DFT results

CrS (P63/mmc) was studied in HSE06 (remark: not the ground state), where its enthalpy of formation equals -0.9 eV atom⁻¹. In experiments on CrS (α), the formation enthalpy is -155.65 kJ/mol (298 K). CrAl (Fd-3m) (+1.5% biaxial strain in the (110) plane) was studied in HSE06, where its calculated band gap equals 0.6 eV. Within mBJ, 4H-ZnS ((11-20)-plane biaxial strain: +1%) is found to have a calculated direct band gap of 3.626 eV. Experimentally, unstrained ZnS (4H, P63mc) has a band gap of 3.85 eV. Ca2SnO4 (I4/mmm, No. 139) (P = 16 GPa) was studied in HSE06 (remark: doubtful: two programs disagree under PBEsol), where its bulk modulus B equals 203 GPa. In the lab, Ca2SnO4 (orthorhombic Pb2PtO4-type, Pbam) shows a bulk modulus of 125 GPa (300 K, high-pressure synchrotron powder XRD).